Simulation summary

hexagonal MoNbTe4 (space group No. 187)
functional: rVV10
cell length a: 3.669 angstrom
lattice parameter c: 14.04 angstrom

monoclinic Nb2W2Mo (space group No. 8), Zr_{Nb} (8-fold site), dopant: Zr, 25%
functional: r2SCAN
cell length a: 10.23 angstrom
unit-cell parameter b: 3.222 angstrom
lattice parameter c: 7.215 angstrom
⟨d⟩ from the doped site to its 8 NNs: 2.847 angstrom
ΔV/V (per-atom volumes): 1.998 %

Nb3W3C5 (space group Cm)
functional: PBEsol
cell length a: 5.379 angstrom
unit-cell parameter b: 9.335 angstrom
lattice parameter c: 5.336 angstrom
density: 11.74 g/cc
mean NN distance: 2.113 angstrom
conventional unit-cell parameter β: 109.9 deg

WTe2, Sc_{W} in a sheet, substitution level 1/12
functional: LDA
cell length a: 3.476 angstrom
vertical distance between the top and bottom atoms: 3.692 angstrom
⟨d⟩ from the doped site to its 6 NNs: 2.791 angstrom
relative variation of the area per atom: 0.856 %

hexagonal TaNbC2 (space group No. 187), S_{C} (next to 3 Nb and 2 Ta), substitution level 1/16
functional: PBE
cell length a: 3.741 angstrom
lattice parameter c: 4.469 angstrom
⟨d⟩ from the doped site to its 5 NNs: 2.357 angstrom
ΔV/V (per-atom volumes): 2.590 %

orthorhombic MoP2 (space group No. 36), Se_{P} (4-fold site), substitution level 1/24
functional: PBE
cell length a: 3.169 angstrom
unit-cell parameter b: 11.26 angstrom
lattice parameter c: 5.019 angstrom
d_avg (doped site to nearest atom): 2.283 angstrom
ΔV/V (per-atom volumes): 0.814 %

AsI3, freestanding sheet
functional: PBEsol
cell length a: 7.092 angstrom
vertical distance between the top and bottom atoms: 3.325 angstrom

trigonal SnSiGe2 (space group No. 156), Bi_{Sn} (site 3 of 3), substitution level 1/9
functional: PBEsol
cell length a: 4.149 angstrom
lattice parameter c: 20.27 angstrom
⟨d⟩ from the doped site to its 4 NNs: 2.715 angstrom
ΔV/V (per-atom volumes): 1.135 %

monoclinic TiSn3S6Se2 (space group No. 8)
functional: PBEsol
cell length a: 12.36 angstrom
unit-cell parameter b: 7.514 angstrom
lattice parameter c: 7.178 angstrom

monoclinic Ga3AlAs4 (space group No. 6)
functional: PBEsol
cell length a: 6.913 angstrom
unit-cell parameter b: 3.999 angstrom
lattice parameter c: 13.16 angstrom
density: 4.893 g/cc
mean NN distance: 2.450 angstrom
conventional unit-cell parameter β: 90.00 deg

orthorhombic HgMg2Se3 (space group No. 44)
functional: PBEsol
cell length a: 4.271 angstrom
unit-cell parameter b: 12.72 angstrom
lattice parameter c: 5.972 angstrom
density: 4.977 g/cc
mean NN distance: 2.584 angstrom
average bond length from Mg to its 4 closest atoms: 2.570 angstrom

orthorhombic Ta5Ge3 (space group No. 69)
functional: r2SCAN
cell length a: 9.377 angstrom
unit-cell parameter b: 9.377 angstrom
lattice parameter c: 12.03 angstrom

hexagonal Ta2NbN3 (space group No. 189), Sb_{Nb}, substitution level 1/6
functional: PBEsol
cell length a: 5.214 angstrom
lattice parameter c: 5.860 angstrom
⟨d⟩ from the doped site to its 6 NNs: 2.307 angstrom
ΔV/V (per-atom volumes): 2.216 %

monoclinic MgPbZr2S6 (space group No. 6)
functional: PBEsol
cell length a: 4.325 angstrom
unit-cell parameter b: 9.963 angstrom
lattice parameter c: 6.290 angstrom

tetragonal Li2Fe2CS (space group No. 99)
functional: PBEsol
cell length a: 3.506 angstrom
lattice parameter c: 5.385 angstrom

triclinic Na4SiO4 (space group No. 2)
functional: PBEsol
cell length a: 5.579 angstrom
unit-cell parameter b: 5.582 angstrom
lattice parameter c: 8.439 angstrom
experimental value: a = 5.576 Å (on the paper's own axes)

MnPS3 (space group C2/m)
functional: r2SCAN+rVV10
remark: not the ground state
cell length a: 6.050 angstrom
unit-cell parameter b: 10.48 angstrom
lattice parameter c: 6.788 angstrom
density: 2.940 g/cc
mean NN distance: 2.147 angstrom
conventional unit-cell parameter β: 107.1 deg
experimental value: a = 6.077, b = 10.524, c = 6.796 Å (on the paper's own axes)

monoclinic MgSiO3 (space group No. 12), N_{O} (site 2 of 3), substitution level 1/18
functional: LDA
cell length a: 12.38 angstrom
unit-cell parameter b: 2.878 angstrom
lattice parameter c: 5.618 angstrom
d_avg (doped site to nearest atom): 1.687 angstrom
ΔV/V (per-atom volumes): 1.122 %

triclinic MoCrB8 (space group No. 2)
functional: PBEsol
cell length a: 2.891 angstrom
unit-cell parameter b: 3.985 angstrom
lattice parameter c: 7.402 angstrom
density: 4.952 g/cc
mean NN distance: 1.826 angstrom
average bond length from Cr to its 12 closest atoms: 2.184 angstrom

rhombohedral InSe (space group No. 160)
functional: PBE+D3(BJ)
cell length a: 4.026 angstrom
lattice parameter c: 24.81 angstrom
density: 5.543 g/cc
mean NN distance: 2.655 angstrom
avg. interlayer spacing: 8.270 angstrom
experimental value: a = 4.015 Å (rhombohedral), density = 5.53 g/cm³ (rhombohedral)

orthorhombic InGaSb2 (space group No. 31)
functional: LDA
cell length a: 4.410 angstrom
unit-cell parameter b: 7.661 angstrom
lattice parameter c: 7.254 angstrom
density: 5.801 g/cc
mean NN distance: 2.664 angstrom
shortest interatomic distance d_min: 2.617 angstrom

gamma-Ge3N4 (space group No. 227), C_{N}, dopant: C, 12.5%
functional: PBE
cell length a: 8.365 angstrom
⟨d⟩ from the doped site to its 4 NNs: 2.005 angstrom
ΔV/V (per-atom volumes): 1.909 %

Zn2SeTe (space group P3m1), P substituting for Se (site 2 of 3), 1 in 9
functional: PBE
cell length a: 4.181 angstrom
lattice parameter c: 20.86 angstrom
⟨d⟩ from the doped site to its 4 NNs: 2.346 angstrom
ΔV/V (per-atom volumes): -0.873 %

orthorhombic Pb3ZrTi2O9 (space group No. 25), N_{O} (site 1 of 6), dopant: N, 5.56%
functional: PBE
cell length a: 3.938 angstrom
unit-cell parameter b: 11.62 angstrom
lattice parameter c: 4.821 angstrom
⟨d⟩ from the doped site to its 2 NNs: 2.083 angstrom
ΔV/V (per-atom volumes): 2.442 %